Formula & Symmetry & System & Theory & Remark & Theoretical E$_{gap}$ [eV] & observed \\
\hline
B$_2$AsN & R3m, no. 160 & - & rSCAN & - & 0.00 & - \\
PbSrZr$_2$O$_6$ & Amm2, no. 38 & in the BaSrZr$_2$O$_6$ lattice & HSE06@PBE & - & 4.91 & - \\
Ti$_4$Co$_5$Ni & P4/mmm, no. 123 & - & optB88-vdW & - & 0.00 & - \\
calcite-type gallium borate & R-3c, no. 167 & uniaxial strain ∥ [1-100]: -1.5% & GW (G0W0 from PBE) & - & 6.65 & - \\
TaVO$_5$ & Pmm2, no. 25 & - & DFT-PBEsol & - & 0.79 & - \\
Li$_4$AgF$_5$ & R-3m, no. 166 & - & DFT-PBE & - & 2.22 & - \\
RuAl2Co & Fm-3m & at 20 GPa & DFT-PBEsol & - & 0.00 & - \\
Cs$_3$La$_3$Si$_2$I$_4$ & Cc, no. 9 & +0.5% isotropic strain within the (001) plane & DFT-PBE & - & 0.64 & - \\
ordered Mg$_{0.5}$Cd$_{0.5}$S & P3m1, no. 156 & in the MgCdSe$_2$ lattice & vdW-DF & - & 1.49 & - \\
SiC (silicon carbide) & P3m1, no. 156 & - & LDA (VWN) & - & 0.51 & SiC (phase not stated): band gap 3.26 eV \\
ZnPbO$_2$ & P4mm, no. 99 & - & DFT (LDA) & - & 1.39 & - \\
B20 RuGe & P2$_1$3, no. 198 & at p = 4 GPa & DFT (LDA) & doubtful: the gap is so narrow that the bands may be crossed or inverted & 0.14 & RuGe (B20 cubic, P213) at ambient pressure: band gap 0.15 eV (ceramic, electrical resistivity) \\
Ga$_2$AlAs$_3$ & Imm2, no. 44 & uniaxial strain ∥ [010]: -1.6% & HSE06@PBE & - & 1.57 & - \\
In3AlP4 & R3m & - & hybrid DFT (HSE06) & - & 1.92 & In3AlP4 (alloy, P63mc): band gap 2.05 eV (nanostructure, 300 K, cathodoluminescence) \\
TaTi2C2Si & P3m1 & +4.5% shear strain between [1-100] and [11-20] & DFT (LDA) & - & 0.00 & - \\
CdZnTe2 & P3m1 & +3% biaxial strain in the (0001) plane & hybrid DFT (HSE06) & - & 1.61 & - \\